DFT results

According to DFT-PBEsol, InGa5NPSb4 (space group Pmm2) has a N(E) within ~0.4 eV of E$_F$ of 0.086 states/eV per atom.
According to HSE06+BSE, orthorhombic potassium cyanide (space group Pmmn) (+4.5% [001]/[100] shear strain) has a lowest direct exciton binding energy of 3.238 eV, a first bright exciton energy E$_X$ of 3.869 eV and an index of refraction at 589 nm (excitons included) of 1.554. In experiments on unstrained KCN (Fm-3m), the refractive index is 1.41 (single crystal, at 589 nm, 298 K).
At the DFT-PBEsol level, Na2InSbI6 (space group R3) shows an elastic stiffness constant C$_{13}$ of 12.72 GPa, an elastic stiffness constant C$_{33}$ of 20.92 GPa, an elastic stiffness constant C$_{44}$ of 7.39 GPa, a ν$_{VRH}$ of 0.357, an isotropic aggregate V$_P$ of 2.172 km/s and a polycrystalline transverse sound velocity of 1.024 km/s.
According to r2SCAN+D3(BJ), InGaSSe2 (space group Cc) has a V/N of 25.8 A^3/atom.
According to DFT-r2SCAN, thallium rhodium fluoride (TlRhF$_6$) (space group R$\bar{3}$) has a formation energy of -1.89 eV per atom.
According to PET-MAD-S 1.6 (machine-learned potential), francium calcium telluride (Fr$_2$CaTe$_2$) (space group Ibam) has a lowest zone-centre optic mode frequency (negative when imaginary) of 24.32 cm⁻¹.
At the DFT-r2SCAN level, In2Ga2SbAs3 (space group P3m1) shows a V/N of 27.2 A^3/atom.
According to DFT-HSE06, titanium ruthenium phosphide (TiRu$_2$P$_2$) (space group I4/mmm) has a N(E) within ~0.2 eV of E$_F$ of 0.397 states/eV per atom.
At the DFT-r2SCAN level, Ga$_4$N$_2$PAs (space group P$\bar{4}$2m) (remark: without LO-TO splitting) shows a highest-frequency Γ mode without LO–TO splitting of 486 cm⁻¹.
At the MACE-MPA-0 (machine-learned potential) level, Cu$_2$Ag intermetallic (space group Cmcm) shows a bulk modulus B of 106 GPa.
According to DFT-PBEsol, Ru2CoAl4 (space group R-3m) (-2% uniaxial strain along [11-20]) has a lowest zone-centre optic mode frequency (negative when imaginary) of 106.2 cm⁻¹.
At the PET-OMat-S (machine-learned potential) level, Be2Ge2P3As (space group C2) (remark: without LO-TO splitting) shows a highest-frequency Γ mode without LO–TO splitting of 591 cm⁻¹.
At the DFT (LDA) level, BeLi$_2$GeSe$_4$ (space group I$\bar{4}$) shows a hole effective mass (harmonic mean over directions) of 0.424 m0.
At the DFT-HSE06 level, Ni$_2$Mn$_2$Ba$_2$Sb$_3$As (space group C2) shows a N(E) within ~0.4 eV of E$_F$ of 0.210 states/eV per atom, a spin polarisation of the electronic states near the Fermi level of 81.87 % and a max. atomic spin moment m$_s$ of 4.285 μ_B.
According to DFT-PBEsol, InYSTe (space group R3m) has a bulk modulus B of 34 GPa.
According to r2SCAN+rVV10, hafnium molybdenum sulfide (HfMoS$_4$) (space group C2/c) has a formation energy of -1.25 eV per atom.
At the r2SCAN+rVV10 level, Pb3CdSSe3 (space group Imm2) (+0.5% biaxial strain in the (001) plane) shows a lowest zone-centre optic mode frequency (negative when imaginary) of 24.20 cm⁻¹.
According to r2SCAN+D3(BJ), TaNO (space group C2/m) has a static dielectric constant of 33.6.
According to SOGGA, strontium calcium selenide (Sr$_2$CaSe$_3$) (space group P$\bar{3}$m1) has a V/N of 28.1 A^3/atom.
According to WC, sodium barium arsenide (Na$_4$BaAs$_2$) (space group R$\bar{3}$m) has a hole effective mass (harmonic mean over directions) of 0.599 m0, an isotropic shear modulus μ (Hill approximation) of 17.56 GPa, a Hill-averaged Young's modulus of 43.50 GPa, an elastic stiffness constant C$_{11}$ of 59.04 GPa and an elastic stiffness constant C$_{12}$ of 19.16 GPa.
At the r2SCAN50 level, niobium cobalt silicide (NbCoSi) (space group F$\bar{4}$3m) (+4.5% [111] uniaxial strain) shows a theoretical lowest direct bandgap of 3.571 eV.
According to DFT-HSE06, NiGaLa$_2$B$_2$N$_2$ (space group P$\bar{4}$m2) has a formation energy of -0.92 eV per atom.
At the PET-OMat-S (machine-learned potential) level, tetragonal Ni$_3$Ta shows a V/N of 12.3 A^3/atom. Experiment gives Ni3Ta (I4/mmm) a volume of 12.26 Å³/atom (diffraction).
According to DFT-r2SCAN, titanium molybdenum silicide (Ti$_2$MoSi) (space group Ama2) has a V/N of 15.0 A^3/atom.
At the vdW-DF-cx level, barium bromide (Ba$_2$Br$_5$) (space group Ibam) ((001)-plane biaxial strain: -2.25%) shows a N(E) within ~0.4 eV of E$_F$ of 0.262 states/eV per atom.
According to Stillinger-Weber (force field), HgZn3S2Se2 (space group Pm) has a lowest zone-centre optic mode frequency (negative when imaginary) of 64.50 cm⁻¹.
According to r2SCAN+SOC, cubic LaFeO3 (space group Pm-3m) has a N(E) within ~0.2 eV of E$_F$ of 0.300 states/eV per atom, a max. atomic spin moment m$_s$ of 3.720 μ_B and a maximum on-site orbital magnetic moment (absolute value) of 0.036 μ_B. Measurements on LaFeO3 (Pnma) find an ordered moment of 4.6 μB (for Fe).
According to DFT-PBEsol, Au$_2$Ni$_3$AgIn$_2$ intermetallic (space group C222) has a lattice parameter along the a axis of 5.506 Å, a cell parameter along the b axis of 7.948 Å, a lattice constant c of 5.527 Å, a crystal density of 12.46 g cm⁻³ and a mean nearest-neighbor separation of 2.715 Å.
At the HSE12s level, V$_3$TiC$_2$N$_2$ (space group I4/mmm) shows a theoretical E$_g$ of 0.00 eV.
According to DFT-HSE06, La$_3$RuZn$_2$ intermetallic (space group P4/mmm) ((001)-plane biaxial strain: -1.6%) has a N(E) within ~0.2 eV of E$_F$ of 0.838 states/eV per atom, a total energy per atom referenced to zero strain of 2.847 meV atom⁻¹ and an average in-plane stress (σ$_{xx}$ + σ$_{yy}$)/2 (tensile > 0) of -1.303 GPa.
At the TPSS level, hcp hafnium ((10$\bar{1}$0)-plane biaxial strain: +1%) shows a theoretical E$_g$ of 0.00 eV. Experiment gives unstrained Hf (P63/mmc) a band gap of 0 eV (a metal, no gap).
At the DFT-HSE06 level, RuPt3Ni2 (space group P3m1) (on the lattice of RuCo3Ni2) shows a theoretical E$_g$ of 0.00 eV.